DFT results

YNiP2 (I-4m2) / DFT (r2SCAN) / unit cell dimension a: 3.811 Å / c-axis lattice parameter: 9.127 Å / calculated density: 5.249 g/cm3 / mean NN distance: 2.396 Å / smallest interatomic separation: 2.219 Å
Fe2CoPd3 (P4/mmm), (110) surface, 3.7 Å film / DFT (PBEsol) / magnetic moment: 1.6 μB per atom
Sc3FeSi3 (C2/m), Hf at the Sc position (10-fold site), substitution level 1/18 / DFT (PBEsol) / near-Fermi-level density of states (DOS, window half-width ≈ 0.4 eV): 0.638 states/eV per atom
keatite (SiO2) (P43212) / hybrid DFT (HSE06) / unit cell dimension a: 7.498 Å / c-axis lattice parameter: 9.092 Å; vs experiment: a = 7.46, c = 8.6 Å (keatite)
Ti3VC2Sb2 (P3m1) / DFT (PBEsol) / C33: 266.5 GPa / C44: 106.2 GPa / Voigt-Reuss-Hill Poisson ratio ν_VRH: 0.282 / vL (polycrystal): 6.245 km s⁻¹ / transverse sound velocity vt of the polycrystalline aggregate: 3.443 km s⁻¹ / Debye temperature ΘD from the average sound velocity: 472.0 K
Mg5Rh6Bi(010) slab (Cmmm), 19.8 Å thin film / hybrid DFT (HSE06) / computed VBM–CBM gap: 0.0 eV
CaLaCo4 (F-43m), neutral Ca vacancy defect, vs. pure elements, 24 atoms/cell / DFT (r2SCAN) / defect formation energy: -0.1 eV
α-silver gallium oxide, Se at the Ag position, substitution level 1/7 / vdW-DF2 (remark: doubtful) / total magnetization of the cell: 0.180 Bohr magnetons / largest single-site spin moment (m_max): 0.058 Bohr magnetons
NiCu2Al(100) slab (I-4m2), 7.2 Å thin film / MS-PBEl (remark: doubtful) / near-Fermi-level density of states (DOS, window half-width ≈ 0.2 eV): 0.393 states/eV per atom
Mg2PtAg3O6 (C2/m) / DFT (r2SCAN) / average volume per atom: 12 Å3/atom
ZnO2 (Pa-3) / hybrid DFT (HSE06) / computed maximum gap around the Fermi energy: 4.512 eV / computed highest occupied to lowest unoccupied eigenvalue gap: 4.512 eV; vs experiment: ZnO2 (Pa-3): band gap = 4.6 eV (nanostructure, optical absorption)
Ag3As2O8 (P-1), neutral Li interstitial, 26 atoms/cell / hybrid DFT (HSE06) / near-Fermi-level density of states (DOS, window half-width ≈ 0.4 eV): 0.196 states/eV per atom
YRh2Sn (P63/mmc), neutral Rh antisite on the Y site, vs. pure elements, 32 atoms/cell / hybrid DFT (HSE06) (remark: doubtful: it includes the strain energy of another functional's geometry) / defect formation energy: 3.2 eV
BaSr2Zn (C2/m), neutral Zn vacancy defect, 32 atoms/cell / DFT (PBEsol) / near-Fermi-level density of states (DOS, window half-width ≈ 0.4 eV): 1.054 states/eV per atom
Ta3W2Mo3P8 (Pm), neutral P vacancy defect (site 8 of 8), 32 atoms/cell / r2SCAN+SOC / near-Fermi-level density of states (DOS, window half-width ≈ 0.4 eV): 0.440 states/eV per atom
KLi2Au3P2 (R-3m) / DFT (r2SCAN) / CBM effective mass: 0.25 m_0
ScCu2Ga3 (P6/mmm) / DFT (r2SCAN) / average volume per atom: 15 Å3/atom
YI3 (yttrium iodide), 2D slab / HLE16 / electron affinity (EA): 4.7 eV
FrMnBr3 (P63/mmc) / DFT (PBEsol) (remark: not the ground state) / C44: 3.70 GPa / largest single-site spin moment (m_max): 4.460 Bohr magnetons / Voigt-Reuss-Hill Poisson ratio ν_VRH: 0.298 / vL (polycrystal): 2.123 km s⁻¹ / transverse sound velocity vt of the polycrystalline aggregate: 1.139 km s⁻¹ / Debye temperature ΘD from the average sound velocity: 118.9 K
SrHfIr2Al (I-4m2), neutral Sr vacancy defect, 25 atoms/cell / r2SCAN+SOC / near-Fermi-level density of states (DOS, window half-width ≈ 0.4 eV): 0.478 states/eV per atom
Y2IrPt3Al4 (P-4m2), neutral Al vacancy (site 2 of 3), 40-atom cell / DFT (PBEsol) / near-Fermi-level density of states (DOS, window half-width ≈ 0.4 eV): 0.538 states/eV per atom
YGaF6(001) slab (Fm-3m), 16.2 Å thin film / HISS / computed smallest valence-to-conduction band gap at the same k-point: 8.473 eV
Cs2NaLiTeSe (I212121) / DFT (PBEsol) / CBM effective mass: 0.24 m_0
K2Li2SnTe4 (Fmm2) / MVS / CBM effective mass: 0.47 m_0
RuCd2C6N6 (P-31m), Se at the N position, substitution level 1/18 / DFT (r2SCAN) / total magnetization of the cell: 1 Bohr magnetons / largest single-site spin moment (m_max): 0.427 Bohr magnetons
InGa2Al5N8 (Pmm2), neutral Al vacancy defect (site 3 of 4), 32 atoms/cell / SCAN / total magnetization of the cell: 2.952 Bohr magnetons / largest single-site spin moment (m_max): 0.334 Bohr magnetons
TiRhCu(110) slab (I4mm), 4.4 Å thin film / DFT (PBEsol) / surface formation energy: 2.0 J/m²
La2Pt4Al3Si (P-4m2), Au at the Pt position (site 1 of 3), substitution level 1/16 / r2SCAN+rVV10 / near-Fermi-level density of states (DOS, window half-width ≈ 0.4 eV): 0.551 states/eV per atom
AgCd2AlSe4 (I-42m), (100) surface, 12.0 Å film / HISS / electron affinity (EA): 4.7 eV
Sr3Bi2 (tristrontium dibismuthide) (R-3c), neutral H interstitial, 30 atoms/cell / DFT-LDA / total magnetization of the cell: 0.970 Bohr magnetons / largest single-site spin moment (m_max): 0.298 Bohr magnetons
RaMnSbF(100) slab (P4/nmm), 6.7 Å thin film / hybrid DFT (HSE06) (remark: not the ground state; doubtful) / E_vac − EF: 2.7 eV
Ca3Zn2Ga9 (C2/m), Zr at the Ca position (12-fold site), substitution level 1/6 / optB88-vdW / near-Fermi-level density of states (DOS, window half-width ≈ 0.4 eV): 0.319 states/eV per atom